r²SCAN+rVV10 gives K3Sc2CrSe6 (C2/m) a field gradient Vzz (Sc) of 0.55 ×10²¹ V/m², a field gradient's asymmetry (Sc) of 0.06, a quadrupole coupling size (Sc) of 2.92 MHz, a highest NQR line (Sc) of 0.626 MHz, a field gradient Vzz (Cr) of -0.33 ×10²¹ V/m² and a field gradient's asymmetry (Cr) of 0.37. r²SCAN+rVV10 shifted to the HSE06 gap predicts that KBaBi (P6<sub>3</sub>/mmc) has a refractive index at 589 nm (across c) of 3.76 and a refractive index at 589 nm (along c) of 3.73. r2SCAN predicts that Y<sub>4</sub>GaC<sub>2</sub>Bi (P-6m2) has a unscreened plasma energy of free electrons of 4.09 eV, a least unscreened plasma energy over polarisations of 0.31 eV, a lowest plasmon of 5.36 eV, a sunlight absorbed by an opaque piece of 50 %, a daylight through a 10 nm film of 37 % and a width of hyperbolic range of 0.51 eV. r²SCAN + SOC predicts that NaAlSeS (I2<sub>1</sub>2<sub>1</sub>2<sub>1</sub>) has a valence spin splitting of 68 meV and a conduction spin splitting of 0.00 meV. r²SCAN+rVV10 predicts that KLiTeCl<sub>6</sub> (P312) has an electron effective mass of 1.70 m_e. r²SCAN+rVV10 gives C<sub>20</sub>H<sub>22</sub>CuN<sub>4</sub>O<sub>8</sub> (P-1) a magnetisation of 0.024 T. HSE06 predicts that K<sub>2</sub>PdBr<sub>4</sub> (P4/mmm) has a computed least direct gap of 2.52 eV and a computed band gap with spin-orbit coupling of 2.41 eV. When it is measured, the optical gap is 1.82 eV (single crystal, 8 K, optical absorption). HSE06 predicts that ZnSiO3 (Ibam) has a computed least direct gap of 5.79 eV and a computed band gap with spin-orbit coupling of 5.70 eV. r²SCAN+rVV10 predicts that ZnInGaTe<sub>2</sub>Se<sub>2</sub> (P1) has a gap slope with pressure of 75.4 meV/GPa, a computed gap slope with log volume of -2.75 eV, a computed least direct gap slope with log volume of -2.75 eV and a hydrostatic bulk modulus of 36.4 GPa. r2SCAN predicts that the 193Ir Mössbauer spectrum of TmIr3B2 (P6/mmm) has an isomer shift against Ir metal (Ir) of 0.02 mm/s. r2SCAN predicts that TaRhB (Cmcm) has an interband ε2 (3 eV) of 20 and an interband ε2 (5 eV) of 11. r2SCAN gives BiAmRu<sub>2</sub>O<sub>7</sub> (Imma) a magnetisation of 0.50 T and a spin polarisation at Fermi level of 29 %.